Calculated properties

[QSGW] Br6TeTl2 (P4/mnc, tetragonal), on the r2SCAN+rVV10 structure: theoretical smallest valence-to-conduction band separation at the same k-point = 3.93 eV [experimental value: optical gap = 2.06 eV (optical)]